Computed values

r²SCAN+rVV10 with HSE06 band edges gives the C_{P} defect in AsP in C2/m (remark: further charges may be stable) an E(1-/1+) - E_VBM of 0.21 eV and an E_CBM - E(1-/1+) of 0.06 eV. r²SCAN+rVV10 predicts that PbBi2Te4 in R-3m has a monolayer electron affinity of 4.29 eV, a layer thickness d (between outermost atomic centres) of 11.35 Å, a relaxation strain of the exfoliated layer of -0.5 %, an interlayer d-spacing of the bulk of 14.16 Å and a distance of closest approach between atoms of different layers of 3.85 Å. r2SCAN meta-GGA predicts that a single As ↔ V site swap in A15 V3As (charge: 0) has a close anti-site pair energy of 3.03 eV. r²SCAN with HSE06 band edges gives the V_{Bi} defect in Bi2O2(SO4) in C2/c a no. of unpaired electrons for defect charge +2 of 1, a no. of unpaired electrons for defect charge +1 of 2 and a no. of unpaired electrons for defect charge -3 of 0.00. r²SCAN+rVV10 gives the RbAuUSe3(011) surface in Cmcm (outermost layer Au, subsurface Se) a surface energy per unit area of 0.59 J m-2. r²SCAN+rVV10 with HSE06 band edges predicts that Ge vacancy in Y4GeTe4 in C2/m (in the growth that favours it most) (remark: further charges may be stable) has a formation energy E_f of the defect with charge +4 for a Fermi level at the top of the valence band of 2.79 eV, a formation energy E_f of the defect with charge +3 for a Fermi level at the top of the valence band of 2.06 eV and a formation energy E_f of the defect with charge +2 for a Fermi level at the top of the valence band of 1.87 eV. r2SCAN meta-GGA gives the dimagnesium silicate(10-10) surface in P-3m1 (outermost layer half a plane of Mg, subsurface 2 O, from the bulk band edges) an ionization potential (IP) of 3.61 eV. HSE06 hybrid DFT predicts that the H_{i} defect in Cu2SiS3 in Cmc2_1 has an E(1-/1+) - E_VBM of 0.91 eV and an E_CBM - E(1-/1+) of 1.55 eV. HSE06 hybrid DFT predicts that the Ag2Ga2Te3S(11-1) surface in C2 (outermost layer Ag, subsurface Te, from the bulk band edges) has an electron affinity of 4.12 eV. r²SCAN with HSE06 band edges predicts that the V_{Cu} defect in CuGa2AsS2 in I-4m2 (growth conditions giving the lowest defect formation energy) has a defect formation enthalpy with the Fermi energy at midgap of 0.32 eV. r2SCAN meta-GGA predicts that double perovskite Ba2MgMoO6 has a calculated E_g of 2.50 eV. As measured, it has a band gap of 2.7 eV (powder, diffuse reflectance). r2SCAN meta-GGA predicts that the BiAlS2(20-1) surface in C2/c (outermost layer Bi, subsurface S) has a workfunction of 3.91 eV. r²SCAN with HSE06 band edges predicts that the Cl_{O} defect in lutetium orthotantalate in I4_1/a (remark: further charges may be stable) has a ZPL for capture of a valence-band hole (initial charge state 0) of 4.38 eV, a relaxation energy E_rel (hole capture, initial charge 0) of 0.95 eV, a mean phonon energy ħω for hole capture at q = 0 of 74 meV, a classical barrier for nonradiative hole capture in charge state 0 of 3.09 eV, an emission peak energy for radiative hole capture in charge state 0 of 3.43 eV and a luminescence band width at 300 K for capture of a hole by the defect with charge 0 of 0.66 eV. r²SCAN+U predicts that the (10-10) surface of SrCaVF6 in P-31c (ending in VF2 (out of CaVF2) over 2 F, Ca (out of CaVF2) and 2 F, from the bulk band edges) has an electron affinity of 0.93 eV. r2SCAN meta-GGA predicts that the Cu2Ga2TeS3(001) surface in C2 (outermost layer Cu, subsurface Te, from the bulk band edges) has an ionization potential (IP) of 4.92 eV. r2SCAN meta-GGA predicts that the double perovskite strontium iron rhenium oxide(001) surface in I4/m (outermost layer FeReO4, subsurface Sr2O2 and, on the other side, outermost layer Sr2O2, subsurface FeReO4) has a mean specific surface energy of 1.26 J m-2 and an average of the principal surface stresses (mean of both faces, tension positive) of 2.5 N/m. r2SCAN meta-GGA gives a random alloy of Sn0.5Ge0.5O2 in P42/mnm a mean atomic volume of 10.7 Å³ per atom. r2SCAN meta-GGA gives a hole trapped by its own lattice distortion in ordered ZnSe0.8S0.2 in R3m (remark: no self-trapped carrier was found) a polaron self-trapping energy of 0.00 eV. r2SCAN meta-GGA gives the Zr3Zn3N(100) surface in Fd-3m (outermost layer Zr, subsurface 2 Zn) a workfunction of 3.80 eV. r2SCAN meta-GGA gives the GeSi64(110) surface in P-43m (outermost layer GeSi16, subsurface 16 Si) a workfunction of 4.84 eV. r²SCAN+rVV10 with HSE06 band edges gives the Fe_{Sn} defect in Ag2HgSnTe3S in Cm (remark: further charges may be stable) an E(1-/0) - E_VBM of 0.00 eV and an E_CBM - E(1-/0) of 0.55 eV. r²SCAN with HSE06 band edges predicts that In on Sn's site in Ca2Sn in Pnma (in the growth that favours it most) has a formation energy E_f of the defect with charge 0 for a Fermi level at the top of the valence band of 0.20 eV and a formation energy E_f of the defect with charge -1 for a Fermi level at the top of the valence band of 0.29 eV. r²SCAN with HSE06 band edges predicts that the Ge_{B} defect in kotoite-type trimagnesium diborate has an E(1-/1+) - E_VBM of 4.71 eV and an E_CBM - E(1-/1+) of 2.56 eV. r2SCAN meta-GGA predicts that a dilute solid solution of titanium in Zr2InN MAX phase (remark: it replaces Zr) has a ΔH_sol at saturation of 0.25 eV and a ΔV of -5.2 Å³ per solute atom.